Calculated properties

AgZnTe2 in Cm, monoclinic
functional: PET-OMAD-S (machine-learned potential)
total energy with respect to the I-42d-ordered phase: -11.11 meV atom⁻¹

TaNbCo3Cu in R3m
functional: MACE-MPA-0 (machine-learned potential)
Hill shear modulus: 77.90 GPa
Young's modulus (Voigt–Reuss–Hill average): 209.9 GPa
elastic modulus C11: 361.0 GPa
elastic modulus C12: 185.1 GPa
elastic modulus C13: 160.0 GPa
elastic modulus C33: 335.8 GPa

Sr4In6O12S in I-43m
functional: DFT (r2SCAN)
mass per unit volume: 4.070 g/cm³
mean nearest-neighbour distance: 2.152 Å
unit-cell parameter a: 10.10 Å
mean In-site bond distance (CN = 4): 2.053 Å

Pt2MoS6 in C2/m, monoclinic
functional: r²SCAN-L
remark: doubtful: it includes the strain energy of another functional's geometry
E_form: -0.44 eV per atom

V2Se3SH2 in R3m, rhombohedral
functional: mBJ
theoretical band-gap energy: 1.19 eV

SbAs in Pmma, orthorhombic, ordered Pmma structure with 33% unlike-atom pairs
functional: r²SCAN+D3(BJ)
mean atomic volume: 26.2 Å³/atom
observed: SbAs (R-3m): volume = 25.35 Å³/atom (diffraction)

YSO in P1, triclinic, ordered Cm structure with 64% unlike-atom pairs
functional: DFT (PBEsol)
energy difference ΔE with respect to the Cm arrangement having 82% dissimilar-atom pairs: 26.33 meV atom⁻¹

CO2 phase III, at 4 GPa
functional: LMBJ
electron effective mass m*: 1.62 m₀